DFT results

Formula  Symmetry  Case  Method  Remark  Result  expt.
I$_2$Zn  -  2D sheet  HSE06 hybrid DFT  -  calculated minimum direct band gap 3.981 eV  -
AlN$_6$Sc$_3$Y$_2$  C2/m  -  PET-MAD-S 1.6 (machine-learned potential)  without LO-TO splitting  highest optical phonon frequency at Γ 652 1/cm  -
SSe$_2$TeW$_2$  Cm  sheared by +2.4% between the [001] and [010] axes  r2SCAN+D3(BJ)  -  nearest-neighbor distance averaged over all atoms 2.496 angstrom; shortest bond length from S to its first coordination sphere 2.409 angstrom; longest S bond length in the first coordination shell 2.431 angstrom  -
AlNNb  P4/nmm  -  DFT (PBE)  -  density of states N(E) averaged over approximately E$_F$ ± 0.2 eV 0.379 states/eV per atom  -
TiW$_6$  Fmmm  -1.2% (001) biaxial strain  EAM (force field)  -  E(ε) − E(0) 7.700 meV atom⁻¹; average in-plane stress (tensile positive) -6.544 GPa  -
TaSbS5  Pm  -  DFT (PBE)  doubtful  direction-averaged hole mass m$_h$ (harmonic mean) 1.606 m_0  -
Hf$_4$S$_{12}$SnTi  -  2D sheet  DFT (PBEsol)  -  unit cell dimension a 7.162 angstrom; lattice parameter b 9.427 angstrom; nearest-neighbor distance averaged over all atoms 2.492 angstrom; thickness t measured between outermost atomic centres 2.952 angstrom  -
GeSiTiZr  Pmmm  uniaxially strained by +1% along [001]  r2SCAN meta-GGA  -  unit cell dimension a 3.777 angstrom; lattice parameter b 3.802 angstrom; lattice parameter c 4.794 angstrom; calculated density 5.784 g/cc; nearest-neighbor distance averaged over all atoms 2.679 angstrom; shortest bond length from Ti to its first coordination sphere 2.679 angstrom  -
Co$_2$Cu$_3$Ni$_3$  P4mm  -1% (110) biaxial strain  EAM (force field)  -  E(ε) − E(0) 1.231 meV atom⁻¹; average in-plane stress (tensile positive) -1.792 GPa  -
FLiOPb  P4/nmm  -  SevenNet-l3i5 (machine-learned potential)  -  cell volume per atom 13.3 Å³/atom  -
K$_2$Se$_5$Sn$_2$  C2/c  +2% (010) biaxial strain  mBJ  -  direction-averaged hole mass m$_h$ (harmonic mean) 1.113 m_0  -
zinc-blende CSn  F-43m  -  HSE06 hybrid DFT  -  calculated VBM–CBM gap 1.67 eV  -
AlGaO$_3$  R3c  cell parameters taken from LuAlO$_3$  DFT (PBE)  -  nearest-neighbor distance averaged over all atoms 1.981 angstrom; average of the 6 shortest interatomic distances from the Ga site 2.096 angstrom  -
NbW  Cmmm  uniaxially strained by -0.75% along [010]  DFT (PBEsol)  -  density of states N(E) averaged over approximately E$_F$ ± 0.2 eV 0.606 states/eV per atom; mean Fermi speed 7.683 10⁵ m/s; E(ε) − E(0) 0.691 meV atom⁻¹; σ$_{uniaxial}$ (tensile > 0) -1.601 GPa  -
MoNb  Cmmm  -3% (001) biaxial strain  MACE-MPA-0 (machine-learned potential)  -  cell volume per atom 16.3 Å³/atom  -
ordered Hf$_{0.75}$Ti$_{0.25}$S$_2$  P2/m  -  PET-OMAD-S+D3(BJ) (machine-learned potential)  -  ΔH$_f$ -1.64 eV/atom  -
Al$_3$NiRu$_2$  Pmmm  [100] axis strained by +2.25%, remaining dimensions unchanged  DFT-LDA  -  calculated VBM–CBM gap 0.00 eV  -
HfTiSn3S5Se5  P3m1  -  PBE+D3(BJ)  -  ΔH$_f$ -0.81 eV/atom  -
GaAlAsP3  P3m1  -  r2SCAN meta-GGA  -  density of states N(E) averaged over approximately E$_F$ ± 0.2 eV 0.170 states/eV per atom  -
ordered Si$_{0.5}$Ge$_{2.5}$C  P3m1  -  rev-vdW-DF2  -  density of states N(E) averaged over approximately E$_F$ ± 0.2 eV 0.293 states/eV per atom  -
wurtzite SiGe  P63mc  -  GFN1-xTB (tight binding)  -  G$_H$ 37.78 GPa; modulus of elasticity (Hill average) 97.18 GPa; E − E(R-3m) 31.42 meV atom⁻¹  -
ZrTi2PdSi4  Pm  +1.5% biaxial strain in the (010) plane  DFT (PBEsol)  -  density of states N(E) averaged over approximately E$_F$ ± 0.2 eV 0.658 states/eV per atom; E(ε) − E(0) 4.604 meV atom⁻¹; average in-plane stress (tensile positive) 3.052 GPa  -
As$_3$Ga$_2$In$_4$Sb$_3$  P-4m2  uniaxially strained by +1% along [110]  DFT (PBE)  -  E(ε) − E(0) 0.312 meV atom⁻¹; σ$_{uniaxial}$ (tensile > 0) 0.390 GPa  -
zinc-blende GaN  F-43m  on the lattice of AlN  DFT (PBEsol)  without LO-TO splitting  highest optical phonon frequency at Γ 600 1/cm  unstrained GaN (F-43m): highest zone-centre phonon = 552 cm⁻¹
Cu$_7$LiO$_4$  P2/m  -  WC  -  ΔH$_f$ -0.59 eV/atom  -
InS  P6$_3$/mmc  -  PBE+D3(BJ)  -  cell volume per atom 26.1 Å³/atom  InS (Pnnm): volume = 23.29 Å³/atom (diffraction)
BrCuIn$_2$Se$_3$  P1  uniaxially strained by -1% along [100]  DFT (PBE)  -  unit cell dimension a 5.807 angstrom; lattice parameter b 5.986 angstrom; lattice parameter c 7.163 angstrom; calculated density 4.933 g/cc; nearest-neighbor distance averaged over all atoms 2.499 angstrom; shortest bond length from Br to its first coordination sphere 2.745 angstrom  -
SnSiGe2O8  C2/c  -  MACE-MPA-0 (machine-learned potential)  -  cell volume per atom 9.9 Å³/atom  -
ordered ZnSe$_{0.25}$Te$_{0.75}$  Pmm2  cell parameters taken from Mn$_4$SeTe$_3$  DFT-LDA  -  calculated minimum direct band gap 0.971 eV  -
Hf$_2$MoSi$_4$Ti  Pmmm  -  r2SCAN meta-GGA  -  calculated VBM–CBM gap 0.00 eV  -
O$_2$Sn  P3$_2$21  pressurized to 16 GPa  DFT (PBE)  -  (V − V$_0$)/V$_0$ -37.73 %  -
BiIn  R-3m  -  DFT (PBE)  doubtful: it includes the strain energy of another functional's geometry  E − E(P4/nmm) 71.73 meV atom⁻¹  -